Task: estimate the GW (G₀W₀@PBE) result for ordered Ga0.5Al0.5Sb (space group #115).
Answer: calculated band gap 1.23 eV

Q: What does revPBE give for VAlB4 (space group Pmmm)?
A: The calculated band gap is 0.00 eV.

Q: What does WC give for rock-salt potassium chloride (at 4 GPa)?
A: The calculated band gap is 5.59 eV.
In experiments on KCl (Fm-3m) at ambient pressure, the band gap is 8.4 eV (direct).

Q: What does DFT-HSE06 give for ordered Sc0.5In0.5N (space group #156)?
A: The calculated band gap is 2.51 eV.

Q: What does HSE03 give for bismuth tantalate (space group #65)?
A: The calculated band gap is 2.61 eV.
When BiTaO4 (phase not stated) is measured, the band gap is 2.7 eV.

Task: estimate the DFT-PBEsol result for ordered Mg0.5Zn0.5SiN2 (space group #4) (+0.75% biaxial strain in the (001) plane).
Answer: calculated band gap 3.60 eV

Q: What does WC give for Sc2InN3 (space group #139)?
A: The calculated band gap is 0.47 eV.

Task: estimate the TPSS result for ordered Ta0.5Nb0.5As (space group #166).
Answer: calculated band gap 0.00 eV

Task: estimate the DFT-PBE result for LaYCuO4 (space group Aem2) (-2.4% biaxial strain in the (010) plane).
Answer: calculated band gap 0.00 eV

Task: estimate the PBE+D3(BJ) result for VSn3S8 (space group #10) (-1.5% uniaxial strain along [100]).
Answer: calculated band gap 0.00 eV

Task: estimate the DFT-r2SCAN result for YbHfWO6 (space group #99).
Answer: calculated band gap 0.00 eV

Task: estimate the optB86b-vdW result for a freestanding sheet of ScSbSe2Te.
Answer: calculated band gap 1.34 eV

Task: estimate the DFT (LDA) result for Fe5B2Si (space group #140) (-1.6% biaxial strain in the (001) plane).
Answer: calculated band gap 0.00 eV
Experimentally, unstrained Fe5B2Si (I4/mcm) has a band gap of 0 eV (metallic, no gap).

Task: estimate the GLLB-SC result for ordered Ba0.5Sr0.5HfO3 (space group #25) (at 3 GPa).
Answer: calculated band gap 6.77 eV

Task: estimate the DFT-HSE06 result for BiRuO3 (space group #161).
Answer: calculated band gap 0.00 eV

Q: What does DFT (LDA) give for Ge2InSbTe5 (space group #156) (+3% uniaxial strain along [1-100])?
A: The calculated band gap is 0.00 eV.